RbNbAsO5Cl (P4/nmm), (100) surface, 10.0 Å film by HSE03 -> ionization energy 8.00 eV
(001)-oriented K2TiBr4I2 surface (C2/m), 18.7 Å film by MS0 -> ionization energy 6.29 eV
copper iodide CuI (P-3m1), sheet, 1 layer by v2-sregTM -> ionization energy 4.92 eV [expt.: CuI (F-43m): ionisation energy 6 eV (photoemission threshold)]
magnesium cadmium zinc oxide MgCdZn4O6 (C2/m), (100) surface, 6.5 Å film by WC -> ionization energy 5.43 eV
InAlPSb (P3m1), (11-20) surface, 8.5 Å film by GGA-PBEsol -> ionization energy 5.00 eV
(110)-oriented Pb4GeTe5 surface (I4), 21.3 Å film by rev-vdW-DF2 -> ionization energy 4.58 eV
(11-20)-oriented Al3BN2P2 surface (P3m1), 8.2 Å film by SCAN+rVV10 -> ionization energy 5.10 eV
(10-11)-oriented ilmenite-type CaSnO3 surface, 9.1 Å film by HSE06 -> ionization energy 6.03 eV [expt.: CaSnO3 (Pnma): ionisation energy 8.305 eV (film, 12 nm, in situ UPS)]
(110)-oriented SrCO3 surface (Ama2), 5.4 Å film by HSE06 -> ionization energy 6.94 eV
lanthanum thallium sulfide LaTl5S4 (C2/m), (110) surface, 8.1 Å film by GGA-PBEsol -> ionization energy 5.04 eV
gamma-CsPbI3 (Pnma), (010) surface, 9.5 Å film by LDA -> ionization energy 5.92 eV [expt.: CsPbI3 (orthorhombic perovskite, Pnma): ionisation energy 6.25 eV (film, UPS with fitted band onset)]
cesium lead thallium bromide CsPbTlBr6 (P312), (11-20) surface, 11.3 Å film by HSEsol+SOC -> ionization energy 6.99 eV
(100)-oriented AgSbS surface (Pnma), 12.3 Å film by r2SCAN+D3(BJ)-ATM -> ionization energy 4.82 eV
strontium platinum oxide SrPtO3 (R-3), (11-20) surface, 8.3 Å film by GGA-PBEsol -> ionization energy 4.53 eV
AuAlClBr3, iodine replacing bromine (I_Br) (site 2 of 3) in a sheet, 1 in 18 by GGA-PBEsol (remark: doubtful) -> ionization energy 6.57 eV
(110)-oriented zinc blende BP surface, 19.2 Å film by r2SCAN+rVV10 -> ionization energy 5.70 eV
WMo2Se3Te3, neutral tellurium-on-selenium antisite defect (Te_Se) (next to 3 Mo) in a sheet, 27-atom cell by HSE06 (remark: doubtful) -> ionization energy 5.20 eV
(001)-oriented scheelite-type LiScF4 surface, 5.0 Å film by GGA-PBEsol -> ionization energy 9.14 eV
TiSn3S3Se5 (Pm), sheet, 2 layers by r2SCAN+D3(BJ) (remark: doubtful) -> ionization energy 6.39 eV
(100)-oriented Cs2SnBr4I2 surface (I4/mmm), 11.9 Å film by GAM -> ionization energy 6.12 eV
(001)-oriented Sr2SiO4 surface (Fddd), 6.4 Å film by HISS -> ionization energy 7.43 eV
cadmium zinc telluride CdZn4Te5 (Cm), (010) surface, 6.5 Å film by vdW-DF-cx -> ionization energy 5.31 eV
LiBeAs (P63mc), (11-20) surface, 3.8 Å film by r2SCAN+D4 -> ionization energy 3.97 eV
magnesium nickel oxide MgNiO3 (Pnma), (100) surface, 5.1 Å film by HSE06 (remark: doubtful: this k-mesh is coarse for a metal) -> ionization energy 7.22 eV